Benchmark for elpasolite Rb2NaYF6 (Fm-3m)

Lattice constant a. Calculations give 8.816 Å with r²SCAN and 8.995 Å with GGA-PBE. Experiment gives 8.895 Å (diffraction).

Volume. Calculations give 19.37 Å³/atom with revPBE, 16.96 Å³/atom with PET-MAD-S 1.6+D3(BJ) (machine-learned potential), 16.83 Å³/atom with r2SCAN+rVV10, 17.01 Å³/atom with r2SCAN0, 17.83 Å³/atom with vdW-DF-cx, 17.21 Å³/atom with r²SCAN, 18.2 Å³/atom with GGA-PBE, 17.71 Å³/atom with HSE and 17.14 Å³/atom with AFQMC on the volume (with the RPA's size correction). Measurements give 17.59 Å³/atom (diffraction).